First-principles data

TaV2Ge2 [P4/mbm] was studied in DFT-r2SCAN, where its theoretical bandgap equals 0.00 eV.
wurtzite ZnS [P63mc] (sheared by +2.4% between the [1-100] and [11-20] axes) was studied in DD-r²SCANH, where its theoretical bandgap equals 3.75 eV. In experiments on unstrained ZnS (2H, P63mc), the band gap is 3.91 eV (2 K, gap at Gamma).
Within DFT-PBEsol, Rh5Pt4 [I4/mmm] (+0.75% uniaxial strain along [110]) is found to have a theoretical bandgap of 0.00 eV.
Within rev-vdW-DF2, SnCl3Br [Pmn21] is found to have a theoretical bandgap of 2.50 eV.
Within B3PW91, TiSnPtS6 [P-31c] is found to have a theoretical bandgap of 1.82 eV.
Within DFT-r2SCAN, MoNi3Co2 [P-6m2] is found to have a theoretical bandgap of 0.00 eV.
Within vdW-DF2, Pb2Si5C4Ge3 [R3m] (at 1 GPa) is found to have a theoretical bandgap of 0.00 eV.
Within MS-B86bl, Hf2NbSb [P4/mmm] is found to have a theoretical bandgap of 0.00 eV.
Within MS2, BaSrTi2O6 [P4mm] is found to have a theoretical bandgap of 2.22 eV. In experiments on Ba0.5Sr0.5TiO3 (alloy, Pm-3m), the optical gap is 3.2 eV (film, spin-coated at 8000 rpm on Si(100), annealed 850 C, reflectance Tauc plot).
W3GaC2 [P63/mmc] (-1.6% biaxial strain parallel to (0001)) was studied in DFT-HSE06, where its theoretical bandgap equals 0.00 eV.
Within N12-SX, Sc4H11F [Cm] is found to have a theoretical bandgap of 0.00 eV.
Within DFT-PBEsol, InSe [I4/mmm] is found to have a theoretical bandgap of 0.00 eV. Experiment gives InSe (phase not stated) a band gap of 1.32 eV (0 K).
Within DFT-r2SCAN, Au3Cu4Si [P4/mmm] (at 9 GPa) is found to have a theoretical bandgap of 0.00 eV.
LaPtSbO6 [P312] (-1.6% biaxial strain in the (10-10) plane) was studied in DFT-r2SCAN, where its theoretical bandgap equals 2.74 eV.
Within rev-vdW-DF2, AlCl2Br [C2/m] is found to have a theoretical bandgap of 4.36 eV.
Within Hartree-Fock, Ca3SiO [Imma] (-1% strain applied along the [010] axis) is found to have a theoretical bandgap of 5.24 eV. Experiment gives unstrained Ca3SiO (Imma) a band gap of 0.87 eV (powder, diffuse reflectance).